{"compound": "tetragonal Cd₂SiO₄", "space_group": "I4/mmm", "method": "HSE", "formation energy from the elements [eV per atom]": -1.64}
{"compound": "BaAuGa2Si", "space_group": "I4mm", "method": "HSEsol", "near-Fermi-level density of states (DOS, window half-width ≈ 0.2 eV) [states/eV per atom]": 0.326}
{"compound": "orthorhombic CsRbAsBr₅", "space_group": "Imm2", "method": "BLYP", "mean atomic volume [Å^3/atom]": 45.3}
{"compound": "triclinic Pd₂SiGeS₈", "space_group": "P1̄", "method": "PET-OMAD-S+D3(BJ) (machine-learned potential)", "G_Hill [GPa]": 35.88, "E_Hill [GPa]": 88.94, "highest phonon frequency at q = 0 for the cell used in the calculation [cm⁻¹]": 426.6, "ΔH_mix relative to PdSiS₄ (C2/m) and PdGeS₄ (C2/m) [meV/atom]": 1.489, "VRH Poisson's ratio": 0.240}
{"compound": "monoclinic Mg₂As₂O₇", "space_group": "C2/m", "system": "P = 15 GPa", "method": "HSE", "remark": "without LO-TO splitting", "highest-frequency Γ mode without LO–TO splitting [cm⁻¹]": 1116, "experiment": "Mg2As2O7 (C2/m) at ambient pressure: highest zone-centre phonon = 1006 cm⁻¹ (powder, highest infrared absorption maximum)"}
{"compound": "SiP", "space_group": "I4mm", "method": "optB88-vdW", "near-Fermi-level density of states (DOS, window half-width ≈ 0.2 eV) [states/eV per atom]": 0.196, "mean Fermi speed [10⁵ m/s]": 14.61, "unscreened plasma energy averaged over polarisation directions [eV]": 8.016, "unscreened plasma energy in the basal plane [eV]": 9.556, "unscreened plasma frequency along c [eV]": 3.188, "orientationally averaged ρλ figure of merit [10⁻¹⁶ Ω m²]": 11.00}
{"compound": "orthorhombic Cs₂AuCl", "space_group": "Cmcm", "system": "(001) in-plane biaxial strain of +1.2%", "method": "BEEF-vdW", "remark": "doubtful: it relaxed to a cell whose proportions differ from the given one's by over 8%", "strain-induced change in total energy [meV/atom]": 0.413, "average in-plane stress (σ_xx + σ_yy)/2 (tensile > 0) [GPa]": 0.157}
{"compound": "rhombohedral Pd₃SnSe₅", "space_group": "R3", "method": "GGA-PBEsol", "crystallographic density D_x [g/cc]": 7.812, "average nearest-neighbor distance [angstrom]": 2.519, "cell parameter a [angstrom]": 6.564, "average nearest-neighbor distance at the 3-coordinate Sn site [angstrom]": 2.679}
{"compound": "trigonal Zr₃Ru₂NbN₆", "space_group": "P3m1", "method": "r²SCAN+SOC", "remark": "doubtful: it includes the strain energy of another functional's geometry", "formation energy from the elements [eV per atom]": -1.07}
{"compound": "hexagonal LiIBr₂", "space_group": "P6₃/mmc", "method": "WC", "formation energy from the elements [eV per atom]": -0.95}
{"compound": "trigonal FePd₂Al₃", "space_group": "P3̄m1", "method": "r²SCAN", "remark": "not the ground state", "formation energy from the elements [eV per atom]": -0.65}
{"compound": "rhombohedral AgInSeTe", "space_group": "R3m", "method": "r²SCAN+D3(BJ)", "near-Fermi-level density of states (DOS, window half-width ≈ 0.2 eV) [states/eV per atom]": 0.051}
{"compound": "tetragonal LaPdMnGe₂", "space_group": "I4̄m2", "system": "P = 5 GPa", "method": "DFT-LDA", "near-Fermi-level density of states (DOS, window half-width ≈ 0.2 eV) [states/eV per atom]": 0.901, "spin polarization near E_F [%]": -6.50, "largest local magnetic moment (spin contribution) [μB]": 2.655}
{"compound": "rhombohedral Nb₄Ru", "space_group": "R3̄m", "method": "PET-OMat-S (machine-learned potential)", "stiffness matrix element C44 [GPa]": 77.29, "highest phonon frequency at q = 0 for the cell used in the calculation [cm⁻¹]": 234.2, "VRH Poisson's ratio": 0.355, "v_L (polycrystal) [km s⁻¹]": 5.547, "aggregate shear-wave velocity V_S [km s⁻¹]": 2.632, "elastic-constant Debye temperature T_D [K]": 340.9, "experiment": "Nb0.8Ru0.2 (alloy, Im-3m): Debye temperature = 330 K"}
{"compound": "tetragonal SrLa₂InN", "space_group": "P4/mmm", "method": "PET-OMat-S (machine-learned potential)", "remark": "without LO-TO splitting", "highest-frequency Γ mode without LO–TO splitting [cm⁻¹]": 263}
{"compound": "cubic LiNbOsGe", "space_group": "F4̄3m", "method": "MACE-MPA-0+D3(BJ) (machine-learned potential)", "remark": "without LO-TO splitting", "highest-frequency Γ mode without LO–TO splitting [cm⁻¹]": 459}
{"compound": "rhombohedral CaAl₂P₂", "space_group": "R3̄m", "method": "vdW-DF3-opt2", "remark": "doubtful: it includes the strain energy of another functional's geometry", "formation energy from the elements [eV per atom]": -0.82}
{"compound": "Na3BaCa2P2Sb", "space_group": "Amm2", "method": "AM05", "remark": "doubtful", "electron effective mass m* [mₑ]": 0.47}
{"compound": "hexagonal HfZrIn", "space_group": "P6₃/mmc", "method": "GGA-PBEsol", "aggregate shear-wave velocity V_S [km s⁻¹]": 2.285, "elastic-constant Debye temperature T_D [K]": 274.1}
{"compound": "monoclinic NiCu₂Sn₄", "space_group": "C2/m", "system": "under uniaxial strain of +2% in the [001] direction", "method": "DFT-LDA", "mean atomic volume [Å^3/atom]": 18.2}
{"compound": "tetragonal YFe₂Si₂", "space_group": "I4/mmm", "method": "GGA-PBEsol", "near-Fermi-level density of states (DOS, window half-width ≈ 0.2 eV) [states/eV per atom]": 0.952}
{"compound": "monoclinic Au₂HgSnS₃Te", "space_group": "Cm", "method": "r²SCAN", "average nearest-neighbor distance at the 4-coordinate Hg site [angstrom]": 2.735}
{"compound": "BSiPN4", "space_group": "R3", "system": "+3% biaxial strain in the (10-10) plane", "method": "r²SCAN", "strain-induced change in total energy [meV/atom]": 30.77, "average in-plane stress (σ_xx + σ_yy)/2 (tensile > 0) [GPa]": 13.55}
{"compound": "Cs5H3F2", "space_group": "C2/m", "system": "+2.4% biaxial strain in the (001) plane, other dimensions held", "method": "r²SCAN", "static dielectric constant κ": 10.1}